Within r²SCAN, La4NiRh in P21/m is found to have an average La Bader charge of 0.88 e, an average Ni Bader charge of -1.64 e and an average Rh Bader charge of -1.88 e. Within r²SCAN+U+rVV10, RbV4Cl11 in Pmma, #51 is found to have a g(EF) of 0.17 per eV per atom. Within r²SCAN, CaScAu4Ga2 in R-3m is found to have an Im ε_inter at ħω = 0.5 eV of 94, an Im ε_inter at ħω = 0.75 eV of 72, an Im ε_inter at ħω = 1 eV of 42, an Im ε_inter at ħω = 1.25 eV of 27, an Im ε_inter at ħω = 1.5 eV of 19 and an Im ε_inter at ħω = 2 eV of 10. Sc2Nb4Si3C3 in C2/c, #15 was studied in r²SCAN, where its maximum ρλ over the transport axes equals 28.0 ×10⁻¹⁶ Ω m². Within r²SCAN+U, Ce3BiO4Cl4 in Pmm2, #25 is found to have an EFG tensor eigenvalue Vzz for Bi of -16.6 ×10²¹ V/m², an electric field gradient asymmetry η at the bismuth nucleus of 0.73, a Bi quadrupolar coupling magnitude of 169 MHz and a highest-frequency Bi NQR line of 26.9 MHz. Within r²SCAN, PrOs4As12 in Im-3 (remark: metallic, and in good metals electrons carry most of the heat) is found to have a Pugh's ratio B/G of 1.62, a longitudinal sound velocity of 5.27 km/s, a transverse speed of sound of 3.07 km/s, a vm of 3.41 km/s, a T_Debye of 383 K and a κL,min of 0.91 W/mK. Measurements on it find a Debye temperature of 260 K (skutterudite, single crystal, calorimetric, from fit above 10 K, specific heat). Within r²SCAN, Fe3Ir in P2/m, #10 is found to have an average Fe Bader charge of 0.33 e and an average Ir Bader charge of -0.98 e. Within r²SCAN+rVV10, InGa3Te4 in P63mc, #186 is found to have a splitting of the top two valence bands of 0.37 eV. Cs3Rb3Te2Se4 in P-62m, #189 was studied in r²SCAN + spin-orbit coupling, where its band gap Eg including spin-orbit coupling (r2SCAN) equals 0.75 eV. Within r²SCAN, YIn2Sn2 in Cmcm is found to have a calculated E_gap with SO coupling of 0.00 eV. Within r²SCAN, Nb5Te in Cmmm, #65 is found to have a D(EF) with spin-orbit interaction of 0.62 per eV per atom. CoTaTe4 in Pmn21, #31 was studied in r²SCAN+rVV10, where its shear modulus equals 21.5 GPa, its Young's modulus E equals 54.1 GPa, its Poisson ratio (ν) equals 0.26, its mass per unit volume equals 8.14 g cm⁻³, its hydrostatic bulk modulus equals 31.9 GPa and its universal anisotropy index A^U equals 2.7. V12WGe3 in Pmmm, #47 was studied in r²SCAN, where its E_form equals -0.29 eV per atom. Bi2SbTe3 in P-3m1, #164 was studied in r²SCAN+rVV10, where its Im ε_inter at ħω = 0.5 eV equals 25, its Im ε_inter at ħω = 0.75 eV equals 26, its Im ε_inter at ħω = 1 eV equals 27, its Im ε_inter at ħω = 1.25 eV equals 32, its Im ε_inter at ħω = 1.5 eV equals 43 and its Im ε_inter at ħω = 2 eV equals 56. VMoPt2 in P4/mmm, #123 was studied in r²SCAN, where its g(EF) equals 0.68 per eV per atom. KBe2F5 in C2, #5 was studied in r²SCAN, where its electron effective mass m* equals 0.62 m_e. LiBa2AgO4 in P4/mmm, #123 was studied in r²SCAN, where its dNN(Ag–O) equals 2.03 Å, its dNN(Li–O) equals 2.12 Å and its dNN(Ba–O) equals 2.78 Å. Within r²SCAN+rVV10, C12H14CdI2N2 in C2/c, #15 is found to have a dNN(N–H) of 1.02 Å, a dNN(H–C) of 1.08 Å, a smallest carbon–carbon separation d_min of 1.39 Å, a dNN(N–Cd) of 2.28 Å and a dNN(Cd–I) of 2.81 Å. Pt2AgAu4 in P1, #1 was studied in r²SCAN, where its D(EF) with spin-orbit interaction equals 0.38 per eV per atom. Within r²SCAN, Ca2Co5Si4 in Fmmm, #69 is found to have a Co 3d orbital occupancy per atom of 8.1, an occupied Co 3d band centre relative to EF of -2.15 eV, a Si 3p orbital occupancy per atom of 3.1 and an occupied Si 3p band centre relative to EF of -3.83 eV. Th3B2C3 in P2/m, #10 was studied in r²SCAN, where its reflectance (λ = 450 nm) equals 34 %, its reflectance (λ = 550 nm) equals 38 %, its reflectance (λ = 633 nm) equals 43 % and its reflectance (λ = 650 nm) equals 44 %. K3ZnFe2F9 in C2, #5 was studied in r²SCAN+U, where its K 3p orbital occupancy per atom equals 6.0, its occupied K 3p band center relative to the valence band maximum equals -13.23 eV, its Zn 3d orbital occupancy per atom equals 10, its occupied Zn 3d band center relative to the valence band maximum equals -5.48 eV, its Fe 3d orbital occupancy per atom equals 6.1 and its occupied Fe 3d band center relative to the valence band maximum equals -3.28 eV. WFePd6 in P4/mmm, #123 was studied in r²SCAN, where its 5d-projected local density of states at the Fermi level per eV per tungsten atom equals 1.57, its 3d-projected local density of states at the Fermi level per eV per iron atom equals 0.87 and its 4d-projected local density of states at the Fermi level per eV per palladium atom equals 0.19. Ag4AuF5 in Immm, #71 was studied in r²SCAN, where its E_form equals -0.99 eV per atom. SrNiPuS3 in Cmcm was studied in r²SCAN, where its mean Bader basin volume V_Bader of Sr equals 18.6 Å^3, its mean Bader basin volume V_Bader of Ni equals 13.1 Å^3, its mean Bader basin volume V_Bader of Pu equals 18.9 Å^3 and its mean Bader basin volume V_Bader of S equals 26.2 Å^3. InGa2 in I4/mmm was studied in r²SCAN, where its smallest gallium–gallium separation d_min equals 2.85 Å and its smallest indium–indium separation d_min equals 3.16 Å. Within r²SCAN, CrIr2Zn2 in I4/mmm, #139 is found to have a magnetic moment of 0.00 μB/atom. La8As3NTe4 in R-3m, #166 was studied in r²SCAN+rVV10, where its E_form equals -1.79 eV per atom. Within r²SCAN+U, Co3NbO8 in P1, #1 is found to have a magnetic moment of 0.00 μB/atom. K2Pb3(CO3)3F2 in P63/mmc, #194 was studied in r²SCAN+rVV10, where its calculated energy gap equals 3.88 eV. Experimentally, K2Pb3(CO3)3F2 (P63/mmc) has an optical gap of 4.32 eV (powder, UV-vis diffuse reflectance). Within r²SCAN+rVV10 shifted to the HSE06 gap, K2Nb3Br9 in C2/m, #12 is found to have a calculated absorption threshold measured from the band-gap energy of 0.05 eV, a photon energy hν at the 10 per micron onset of direct absorption of 1.53 eV, a 589 nm absorption coefficient due to k-conserving transitions of 0.00 per μm and an ideal PCE at 0.5 μm absorber thickness (direct transitions only) of 19.3 %. Within r²SCAN+rVV10, RbMg2In2Cl7 in C2/m, #12 is found to have a calculated energy gap of 3.67 eV.